Computed values

## C6H4ClNO (space group P21)
rVV10 results
V/N: 11.4 Å³/atom

## cubic calcium bismuth tantalum oxide (Ca₂BiTaO₆) (space group Fm-3m)
DFT-HSE06 results
calculated band gap: 2.88 eV

## TiNi4Al5 (space group P4/mmm), +1% biaxial strain in the (001) plane
DFT (LDA) results
calculated band gap: 0.00 eV

## monoclinic zirconium triselenide (ZrSe₃) (space group P2₁/m), +1.6% uniaxial strain along [001]
HSE12s results
calculated band gap: 1.16 eV
expt.: unstrained ZrSe3 (ZrSe3 type, P21/m): optical gap = 1.2 eV (optical absorption)

## 1T-vanadium diselenide, at 1 GPa
rVV10 results
unit-cell parameter a: 3.398 Å
unit cell dimension c: 6.087 Å
density: 5.699 g/cm^3
mean NN distance: 2.512 Å
shortest V nearest-neighbour distance: 2.512 Å
longest V–neighbour distance in the first coordination sphere: 2.512 Å
expt.: VSe2 (C6, P-3m1) at ambient pressure: a = 3.356, c = 6.15 Å

## IrPt4Ni3 (space group I4/mmm)
AM05 results
magnetic moment per atom: 0.28 μB per atom

## rhombohedral scandium titanium nickel oxide (ScTi₂NiO₆) (space group R3)
DFT-HSE06 results
remark: doubtful
magnetic moment per atom: 0.10 μB per atom

## beta-silicon nitride (space group P6₃/m), -0.8% uniaxial strain along [0001]
DFT-PBEsol results
lowest q = 0 optical phonon frequency ν_opt (minus sign if imaginary): 175.9 1/cm
relative permittivity εr (electronic contribution, averaged over directions): 4.300
long-wavelength refractive index n∞ averaged over polarisation directions: 2.074
signed birefringence (nε − nω): 0.013
expt.: unstrained Si3N4 (P63/m): electronic permittivity = 4; unstrained Si3N4 (β, P63/m): refractive index = 2.04 (single crystal, at 589 nm, along c, immersion)

## hexagonal HfSiC₂ (space group P6₃mc)
GLLB-SC results
calculated lowest direct band-gap energy E_dir: 2.209 eV

## LaAlP2O6 (space group R-3m), on the lattice of LaAlB2O6
DFT-r2SCAN results
remark: doubtful
average electron effective mass: 7.04 m_0

## tetragonal SnCd₃S₃Se (space group P4/mmm)
WC results
density of states within about 0.2 eV of the Fermi energy: 0.162 states/eV per atom

## InAl7As7P (space group Cm), -3% biaxial strain in the (100) plane
DFT-r2SCAN results
orientationally averaged effective hole mass (harmonic average): 0.313 m_0
E_strained − E_unstrained: 23.33 meV per atom
⟨σ∥⟩ (tension positive): -5.579 GPa

## tetragonal intermetallic Ti₂CoPd (space group P4/mmm)
EAM (force field) results
lowest q = 0 optical phonon frequency ν_opt (minus sign if imaginary): 117.1 1/cm

## monoclinic hafnium zirconium sulfide (HfZrS₃) (space group C2/m)
DFT-r2SCAN results
unit-cell parameter a: 6.258 Å
length of lattice vector b: 10.81 Å
unit cell dimension c: 6.314 Å
density: 6.043 g/cm^3
mean NN distance: 2.521 Å
conventional unit cell angle β: 109.7 deg

## orthorhombic intermetallic Fe₂PtCo₃Ir₂ (space group Pmmm)
MACE-MPA-0 (machine-learned potential) results
V/N: 12.9 Å³/atom

## orthorhombic cadmium titanate (CdTiO₃) (space group Pnma)
DFT-r2SCAN results
ΔEf: -2.55 eV atom⁻¹
expt.: CdTiO3 (R-3): formation enthalpy = -2.551 eV/atom (298 K, Barin's thermochemical tables)

## monoclinic zirconium titanium molybdenum carbide (Zr₂Ti₂MoC₄) (space group Cm), -3% biaxial strain in the (001) plane
DFT-r2SCAN results
V/N: 12.0 Å³/atom

## orthorhombic intermetallic Co₂Pd₃Fe (space group Pmm2)
DFT-r2SCAN results
density of states within about 0.2 eV of the Fermi energy: 0.806 states/eV per atom
spin polarisation in the vicinity of the Fermi level: -68.62 %
highest spin magnetic moment among all atomic sites: 3.255 Bohr magnetons

## triclinic AsSBr (space group P-1)
rVV10 results
lowest q = 0 optical phonon frequency ν_opt (minus sign if imaginary): 28.40 1/cm

## monoclinic intermetallic Fe₂CoNi₃ (space group P2/m)
optPBE-vdW results
V/N: 11.3 Å³/atom

## hexagonal InBr₂I (space group P6₃/mmc)
rSCAN results
remark: doubtful: it includes the strain energy of another functional's geometry
ΔEf: -0.51 eV atom⁻¹

## tetragonal intermetallic ScPt₂Cd (space group P4/mmm), on the lattice of ScPt2Zn
DFT-r2SCAN results
density of states within about 0.2 eV of the Fermi energy: 0.247 states/eV per atom
⟨vF⟩: 8.173 10⁵ m/s

## cubic intermetallic MnCo₂Pb (space group Fm-3m)
DFT-r2SCAN results
magnetic moment per atom: 1.39 μB per atom

## VCrB2 (space group Amm2), +2.25% biaxial strain in the (001) plane, other dimensions held
revTPSS results
calculated band gap: 0.00 eV